Within r²SCAN, the (100) surface of β-Ga2O3 [C2/m] (11.9 Å film) is found to have an electron affinity χ of 4.5 eV. Experiment gives it an electron affinity of 4 eV (single crystal, (100) face, photoemission spectroscopy).
The (11-20) surface of CuPt-ordered In2PAs [R3m] (10.6 Å film) was studied in r²SCAN, where its electron affinity χ equals 4.0 eV.
Within HSE06, S substituting for Br (SBr) in a sheet of LiO4Br (1 of 4 replaced) is found to have an electron affinity χ of 8.0 eV.
a HfSiO4(001) slab [#14] (thickness t = 10.0 Å) was studied in rSCAN, where its electron affinity χ equals 2.4 eV.
Within PBE+D3(BJ), the (110) surface of LiAgTe [F-43m] (11.5 Å film) is found to have an electron affinity χ of 3.2 eV.
Within LDA, an ordered Mg0.5Hg0.5Te(11-20) slab [#160] (thickness t = 6.9 Å) is found to have an electron affinity χ of 4.1 eV.
an InGa5P6(010) slab [#8] (thickness t = 11.7 Å) was studied in GGA-PBEsol, where its electron affinity χ equals 4.4 eV.
A nanosheet of ordered InSe0.5S0.5 [#8] (2 monolayers) was studied in r²SCAN+D3(BJ)-ATM (remark: doubtful), where its electron affinity χ equals 4.6 eV.
an AlSb(110) slab (thickness t = 13.1 Å) was studied in GGA-PBE, where its electron affinity χ equals 4.0 eV. When it is measured, the electron affinity is 3.65 eV (single crystal, (110) face, photoelectric threshold minus gap).
A nanosheet of Sb2Te3 [#166] (2 monolayers) was studied in revPBE+D3(BJ), where its electron affinity χ equals 3.4 eV.
Within rSCAN, an ordered Cd0.75Zn0.25Se(010) slab [#8] (thickness t = 4.2 Å) is found to have an electron affinity χ of 3.6 eV.
Within GGA-PBE, a nanosheet of InS [#194] (4 monolayers) is found to have an electron affinity χ of 4.6 eV.
an ordered Ge0.5Si0.5O2(100) slab [#65] (thickness t = 6.1 Å) was studied in WC, where its electron affinity χ equals 5.2 eV.
Within r²SCAN+D3(BJ), a sheet of CdTeMoO6 [P-421m] (2 layers) is found to have an electron affinity χ of 4.8 eV.
Within GGA-PBEsol, an anatase HfO2(100) slab (thickness t = 8.0 Å) is found to have an electron affinity χ of 2.5 eV. In the lab, HfO2 (phase not stated) shows an electron affinity of 2.7 eV.
Within r²SCAN, an alpha-quartz SiO2(0001) slab (thickness t = 16.3 Å) is found to have an electron affinity χ of 4.2 eV. In experiments on SiO2 (amorphous), the electron affinity is 0.9 eV (298 K).
A nanosheet of GaSe (with -0.8% equibiaxial strain applied in the sheet plane) was studied in LDA, where its electron affinity χ equals 3.8 eV.
Within HSE06@PBE, an ordered Si0.5Ge0.5(110) slab [#15] (9.9 Å film with H-terminated surfaces) is found to have an electron affinity χ of 3.2 eV.
Within HSE06@PBE, a Li4AlTaO6(010) slab [#38] (thickness t = 10.3 Å) is found to have an electron affinity χ of 1.2 eV.
Within PBE+D3(BJ), a sheet of GeCrTe3 [R-3] (1 layer) is found to have an electron affinity χ of 4.6 eV.
Within GGA-PBE, a ZnSe(110) slab (thickness t = 6.0 Å) is found to have an electron affinity χ of 3.5 eV. Experimentally, it has an electron affinity of 4.12 eV ((110) face, photoemission ionisation energy minus band gap).
a PbSb2O6(11-20) slab [#162] (thickness t = 5.4 Å) was studied in r²SCAN, where its electron affinity χ equals 4.3 eV.
A nanosheet of ordered Sn0.4Ge0.6S1.4Se0.6 was studied in GGA-PBEsol (remark: doubtful), where its electron affinity χ equals 5.6 eV.
Within PBE0@PBE, a GaSb(110) slab (thickness t = 8.6 Å) is found to have an electron affinity χ of 3.4 eV. Experiment gives it an electron affinity of 4.06 eV (single crystal, (110) face, photoelectric threshold minus gap).